Simulation summary

We ran r2SCAN meta-GGA on tetragonal Na₂O in No. 129 (spin-unpolarized) and found that its V/N is 14 Å3/atom. Experimentally, Na2O (Fm-3m) has a volume of 14.25 Å³/atom (diffraction).

When trigonal VTcCl₆ in No. 162 is calculated with r²SCAN+U, the calculated density is 2.75 g/cm³.

When tetragonal BiSe in No. 82 is calculated with a Pourbaix diagram (r²SCAN+rVV10, with tabulated energies of ions and oxides), the max. dissolved or volatilized atom fraction (O and H not counted, pH 7, E = −0.7 to 0.7 V) is 50 %, the volume ratio of oxygen-containing solid products to the parent phase at its least stable potential between −0.7 and 0.7 V at pH 7 is 0.0 and the largest thermodynamic driving force for aqueous decomposition at pH 7 over the −0.7 to 0.7 V potential window is 0.89 eV atom⁻¹.

We ran r²SCAN+D4 on orthorhombic VS in No. 63 and found that its calculated Eg^dir is 1.29 eV.

We ran GGA-PBE on hexagonal CaAlTiN₃ in No. 186 and found that its enthalpy of formation is -1.3 eV atom⁻¹.

We ran r2SCAN meta-GGA on cubic Pd₃O₄ in No. 223 and found that its largest atomic magnetic moment is 0.11 μB, its volume magnetization μ0M is 0.10 T, its absolute value of the spin polarization at EF is 50 % and its energy of the lowest non-ferromagnetic order relative to the ferromagnetic state is 5 meV per magnetic atom.

When trigonal Y₂O₂(CN₂) in No. 164 is calculated with r2SCAN meta-GGA, the calculated density is 4.26 g/cm³, the energy above the convex hull of competing phases is -66 meV per atom and the atomization energy per atom is 6.84 eV atom⁻¹.

When Pb2InF7 in Cm is calculated with r²SCAN+rVV10, the calculated density is 7.41 g/cm³, the energy above the convex hull of competing phases is 37 meV per atom and the atomization energy per atom is 4.20 eV atom⁻¹.

When tetragonal NH₄Cl in No. 129 is calculated with GGA-PBE, the calculated density is 1.33 g/cm³ and the atomization energy per atom is 3.25 eV atom⁻¹. Experiment gives NH4Cl (solid, Pm-3m) a density of 1.527 g/cm³ (298 K, cubic) and a cohesive energy of 1779.4 kJ/mol (298 K).

When hexagonal CoNiP in No. 189 is calculated with r2SCAN meta-GGA, the calculated density is 7.81 g/cm³, the energy above the convex hull of competing phases is -20 meV per atom, the atomization energy per atom is 4.76 eV atom⁻¹ and the electronic DOS g(EF) is 0.28 per eV per atom.

When Mg3Ta2B10 in P6/mmm is calculated with GGA-PBE, the V/N is 9 Å3/atom.

When rhombohedral Y₂Be₂S in No. 166 is calculated with r2SCAN meta-GGA, the calculated density is 4.05 g/cm³, the atomization energy per atom is 4.71 eV atom⁻¹ and the electronic DOS g(EF) is 0.786 per eV per atom.